DFT results

compound	symmetry	case	theory	cell volume per atom [A^3/atom]	expt.
Rb2Au2I5Cl	Cm	-2% biaxial strain in the (100) plane	PET-OMat-S (machine-learned potential)	41.5	-
rock-salt HLi	-	under biaxial strain of -2% in the (001) plane	MACE-MPA-0 (machine-learned potential)	7.7	unstrained HLi (Fm-3m): volume = 8.16 Å³/atom (diffraction)
BaMg2Bi2	P-3m1	-1.5% biaxial strain in the (0001) plane	PET-OMAD-S+D3(BJ) (machine-learned potential)	31.2	unstrained BaMg2Bi2 (P-3m1): volume = 33.63 Å³/atom (diffraction)
Au₄InSn	R3, rhombohedral	pressurized to 8 GPa	r²SCAN	18.7	-
MgO₂Zn	P3m1, trigonal	P3m1-type order, 50% pairs of dissimilar atoms	PBE	12.3	-
Br₄Cu₂Hg	I4̄2m, tetragonal	-	r²SCAN	27.6	-
Sn2SSe	P4/mmm	-	revTPSS	25.6	-
β-MoGe2	I4/mmm	at 3 GPa	PBEsol	14.6	MoGe2 (Pnma) at ambient pressure: volume = 15.65 Å³/atom (diffraction)
Cd₂Ga₃InO₈	R3̄m, rhombohedral	under biaxial strain of +2.4% in the (0001) plane	MACE-MPA-0 (machine-learned potential)	12.9	-
O₈Sn₃Zn₂	C2/m, monoclinic	pressurized to 4.5 GPa	rigid-ion Morse (force field)	11.9	-
Al₂CaHfO₆	R32, rhombohedral	pressurized to 7.5 GPa	PBE	9.7	-
MgO₆Sn₅	Cm, monoclinic	pressurized to 10 GPa	MACE-MPA-0+D3(BJ) (machine-learned potential)	15.0	-